How well do first-principles methods describe anti-K2NiF4-type Ca4Bi2O?

### Lattice constant a
| source | value | notes |
|---|---|---|
| measured | 4.719 Å | - |
| PBE | 4.766 Å | calculated |
| HSE06 | 4.738 Å | calculated |
| r²SCAN | 4.743 Å | calculated |
| PBEsol | 4.695 Å | calculated |

### Lattice constant c
| source | value | notes |
|---|---|---|
| measured | 16.505 Å | - |
| PBEsol | 16.35 Å | calculated |
| HSE06 | 16.55 Å | calculated |
| PBE | 16.63 Å | calculated |
| r²SCAN | 16.52 Å | calculated |